Calculated properties

Measurements on unstrained BN (P63/mmc) find a = 2.504, c = 6.66 Å. Measurements on unstrained BN (hexagonal (h-BN), P63/mmc) find a density of 2.18 g/cm³. At the rev-vdW-DF2 level, h-BN (P63/mmc) (-0.8% uniaxial strain along [1-100]) shows a unit-cell edge length a of 2.496 Å, a lattice parameter c of 6.544 Å, a volumetric mass density of 2.323 g/cm³, an average nearest-neighbor distance of 1.441 Å, a shortest B–X distance (X in the first shell) of 1.441 Å and a d_max from B to its first coordination shell of 1.447 Å. When CdSe (P63mc) is measured, the shear modulus is 15.3 GPa and the Young's modulus is 42 GPa. According to SCAN, cadmium selenide (Fm3̄m) has a VRH shear modulus G of 35.44 GPa, a Young's modulus E in the Hill approximation of 91.96 GPa and an energy difference ΔE with respect to the wurtzite phase of 111.2 meV/atom. At the HSE06@PBE level, In₂CdSe₂Te₂ (Ama2) shows a computed energy band gap of 0.79 eV. At the PBEsol+D3(BJ) level, ordered In₀.₅Al₀.₅P (P3m1) shows a V/N of 22.6 A^3/atom. According to PBE+U, Mn₈K₂O₁₇ (C2/m) has a formation enthalpy of -1.76 eV/atom. According to MACE-MPA-0 (machine-learned potential), MgIn4P4O (P-43m) has a formation enthalpy of 0.02 eV/atom. At the PBE level, Ga₂Fe₁₅Tm₂C₃ (R3̄m) shows a V/N of 12.2 A^3/atom. According to PBEsol, In2PAs (Ima2) has a formation enthalpy of -0.21 eV/atom. According to HSE06@PBE, Pb2ZrSnO6 (P4/mmm) has a computed minimum direct band gap of 3.538 eV. According to LDA (VWN), WSnS₃Se (P3m1) (-1% biaxial strain in the (0001) plane) has a computed energy band gap of 0.00 eV. According to r²SCAN, GaAuNBr (R3m) (remark: doubtful: two programs disagree under PBEsol) has a lattice parameter c of 23.23 Å. According to PBEsol, Sn₆Cu₅Au (C2/m) (+1% uniaxial strain along [100]) has an electronic DOS in a window of about ±0.4 eV centered on the Fermi energy of 0.342 states/eV per atom, a ΔE vs. the undeformed cell of 0.503 meV/atom and a uniaxial stress (tension positive) of 0.805 GPa. At the PBEsol level, Al₂In₅N₇ (C2) (-0.8% biaxial strain in the (001) plane) shows a V/N of 13.7 A^3/atom. According to WC, ordered Hf₀.₅Zr₀.₅Se₂ (P4̄m2) (at 1 GPa) has a computed energy band gap of 0.25 eV. At the r²SCAN level, CrMo₅Zr₂N₈ (P2/m) shows a unit-cell edge length a of 4.987 Å, a unit-cell parameter b of 2.915 Å, a lattice parameter c of 11.35 Å, a volumetric mass density of 8.315 g/cm³, an average nearest-neighbor distance of 2.149 Å and a lattice parameter β (conventional cell) of 90.19 deg. At the PBEsol level, ordered CdS₀.₂₅Se₀.₇₅ (Pm) shows a formation enthalpy of -0.57 eV/atom.